DFT results

Calculations on Ti₂ZrGeO₈ (P2) (ε_[010] = -1.5%, uniaxial) with DFT (PBE) yield a computed energy band gap of 2.7 eV.

With r²SCAN+D3(BJ), we obtain for CdSbAlS₄ (I4̄) (P = 1.5 GPa) a computed energy band gap of 0.6 eV.

In experiments on AlGa2N3 (alloy, P63mc), the band gap is 4.09 eV (film, photoluminescence peak). With HSE06@PBE, we obtain for AlGa₂N₃ (P6₃mc) (ε_biax = -3% in the (101̄0) plane, all other strains zero) a computed energy band gap of 4.3 eV.

With PBE+rVV10L, we obtain for Ba2ZrPbO6 (Fm-3m) (-3% biaxial strain in the (001) plane, other dimensions held) a computed energy band gap of 2.6 eV.

With DFT (PBEsol), we obtain for SnIn₃Ag₃Sb (Pmm2) (ε_[010] = +1.2%, uniaxial) a computed energy band gap of 0.0 eV.

Calculations on a nanosheet of gallium telluride (GaTe) with HSE06@PBE yield a computed energy band gap of 2.0 eV.

Calculations on TiPbN₂ (R3̄m) (P = 2 GPa) with DFT (LDA) yield a computed energy band gap of 0.0 eV.

As measured, RuO2 (P42/mnm) has a band gap of 0 eV (a metal, no gap). With DFT (LDA), we obtain for ruthenium dioxide (RuO₂) (I4₁/amd) a computed energy band gap of 0.0 eV.

Calculations on Ge₂OF₂ (C2/m) with GW (G0W0@PBEsol) yield a computed energy band gap of 4.7 eV.

With DFT (PBEsol), we obtain for a nanosheet of InSb₃Se₆ a computed energy band gap of 0.5 eV.

As measured, GeSe (Pnma) has a band gap of 1.08 eV (indirect). Calculations on orthorhombic germanium selenide with GW (G0W0@PBE) yield a computed energy band gap of 0.9 eV.

Calculations on AlAuTeSe (Pmm2) (P = 6 GPa) with r²SCAN+D3(BJ) yield a computed energy band gap of 0.0 eV.

Calculations on NiCoFe₆ (Amm2) (+1% isotropic strain within the (001) plane) with DFT (PBEsol) yield a computed energy band gap of 0.0 eV.

Measurements on LiCl (Fm-3m) find an optical gap of 8.6 eV (lowest absorption peak). With B3PW91, we obtain for wurtzite lithium chloride a computed energy band gap of 7.7 eV.

In experiments on GeO2 (rutile, P42/mnm) at ambient pressure, the band gap is 4.6 eV. Calculations on tetragonal germanium dioxide (P = 5 GPa) with r²SCAN+D3(BJ)-ATM yield a computed energy band gap of 2.8 eV.

When SnO (P4/nmm) is measured, the band gap is 0.7 eV (indirect, optical absorption). With WC, we obtain for tin monoxide (SnO) (F4̄3m) a computed energy band gap of 0.0 eV.

Experiment gives MnPS3 (C2/m) a band gap of 3.0 eV (monoclinic). Calculations on MnPS3 (C2/m) with hybrid DFT (HSE06) yield a computed energy band gap of 2.9 eV.

Calculations on Ba₃SSe₂ (P6̄m2) with HSE06@PBE yield a computed energy band gap of 3.0 eV.

With LAK, we obtain for Mo₂WNb₂ (I4/mmm) (ε_[100] = -3%, uniaxial) a computed energy band gap of 0.0 eV.

Calculations on Mg4ZnO5 (R-3m) with DFT (PBEsol) yield a computed energy band gap of 3.4 eV.

When unstrained CsCl (Pm-3m) is measured, the band gap is 8.3 eV. Calculations on B2 cesium chloride (-0.75% isotropic strain within the (110) plane) with GW (G0W0@PBE) yield a computed energy band gap of 7.5 eV.

When SiHfO4 (amorphous) is measured, the band gap is 6.0 eV. With hybrid DFT (HSE06), we obtain for SiHfO₄ (Cmmm) a computed energy band gap of 3.6 eV.

Calculations on WSeTe (P6̄m2) with HSE06@PBE yield a computed energy band gap of 1.1 eV.

Calculations on a nanosheet of GaIn₃Se₃S (both in-plane lattice constants changed by -0.75%) with hybrid DFT (HSE06) yield a computed energy band gap of 2.4 eV.

With vdW-DF, we obtain for AlBN2 (Pmm2) a computed energy band gap of 2.6 eV.

Experimentally, SiO2 (quartz, P3121) has a band gap of 9.0 eV (approximate). Calculations on silica (SiO₂) (Pna2₁) with WC yield a computed energy band gap of 6.0 eV.

Calculations on FeRuTe₄ (P2/m) (ε_[010] = +2%, uniaxial) with DFT (LDA) (remark: doubtful: the gap is so narrow that the bands may be crossed or inverted) yield a computed energy band gap of 0.1 eV.

In experiments on SnO2 (P42/mnm), the band gap is 3.6 eV (tetragonal). With hybrid DFT (HSE06), we obtain for rutile SnO2 (P42/mnm) a computed energy band gap of 2.4 eV.

Calculations on GaScS₂Se (P2/m) with DFT (PBEsol) yield a computed energy band gap of 0.0 eV.

With DFT (PBEsol), we obtain for ordered MnS₀.₅Se₀.₅ (C2/m) (ε_[001] = +1.6%, uniaxial) a computed energy band gap of 0.3 eV.

With HSE06@PBE, we obtain for Li6SiWO8 (Pm) a computed energy band gap of 5.3 eV.

With HSE06@PBE, we obtain for ordered Ge₀.₁₂₅Si₀.₈₇₅ (Pmm2) a computed energy band gap of 1.1 eV.